Simulation summary

PBE+U gives Eu3Ni2Si (space group Fd-3m, No. 227) a maximum local spin moment of 6.810 Bohr magnetons.
DFT (PBE) predicts that NaCr2O4 (space group I41/amd, No. 141) (at the lattice parameters of NaMo2O4) has a maximum local spin moment of 2.583 Bohr magnetons.
DFT (r2SCAN) gives Sr4Co6SO16 (space group Fmm2, No. 42) a maximum local spin moment of 2.850 Bohr magnetons.
Experimentally, unstrained HFeO2 (goethite, Pnma) has an ordered moment of 3.8 μB (for Fe). WC gives goethite (HFeO2) (space group Pnma) (+1% biaxial strain in the (010) plane) a maximum local spin moment of 3.627 Bohr magnetons.
hybrid DFT (HSE06) gives RuBiFe2O6 (space group R3, No. 146) (at 3 GPa) a maximum local spin moment of 4.111 Bohr magnetons.
As measured, NiCl2 (R-3m) has an ordered moment of 2.11 μB (for Ni). rSCAN predicts that NiCl2 (space group C2/m, No. 12) (remark: not the ground state) has a maximum local spin moment of 1.566 Bohr magnetons.
DFT-LDA predicts that Mn4SeTe3 (space group P4mm) (+0.5% biaxial strain in the (001) plane) has a maximum local spin moment of 3.401 Bohr magnetons.
Experiment gives unstrained CuAlCr4S8 (F-43m) an ordered moment of 2.2 μB (for Cr, 2 K, powder neutron diffraction). DFT (PBE) predicts that CuAlCr4S8 (space group F-43m, No. 216) (+2% uniaxial deformation along [111]) has a maximum local spin moment of 2.914 Bohr magnetons, an E_strained − E_unstrained of 2.595 meV/atom and a uniaxial normal stress (compression negative) of 2.464 GPa.